{"compound": "carbon", "system": "2D sheet, uniaxial Δa/a0 = -3%, with a the shortest lattice vector", "method": "LCBOP (force field)", "lowest zone-center optical phonon frequency (negative if imaginary) [cm-1]": 811.0}
{"compound": "Al5 Cu1 Ni1 Pt2", "space_group": "P3m1", "system": "P = 4.5 GPa", "method": "RPBE", "N(E) within ~0.2 eV of EF [states/eV per atom]": 0.520}
{"compound": "Al1 Ga1 In2 O6", "space_group": "Cm", "system": "+1.6% axial strain in the [010] direction", "method": "PET-OMAD-S+D3(BJ) (machine-learned potential)", "E_strained − E_unstrained [meV per atom]": 1.681, "applied uniaxial stress (σ > 0 for tension) [GPa]": 2.906}
{"compound": "orthorhombic sodium hydroxide", "system": "biaxial ε∥ = +1.5%, (001) plane", "experimental value": "NaOH (alpha, orthorhombic, Cmcm): a = 3.404 Å (300 K, Cmcm setting, synchrotron powder X-ray diffraction, on the paper's own axes); unstrained NaOH (Cmcm): density 2.03 g/cm³", "method": "DFT-r2SCAN", "lattice parameter along the a axis [Å]": 3.420, "lattice parameter b [Å]": 11.12, "unit cell dimension c [Å]": 3.346, "density ρ [g/cm³]": 2.088, "avg. NN distance rNN [Å]": 1.403, "maximum first-shell Na–neighbour separation r_max [Å]": 2.878}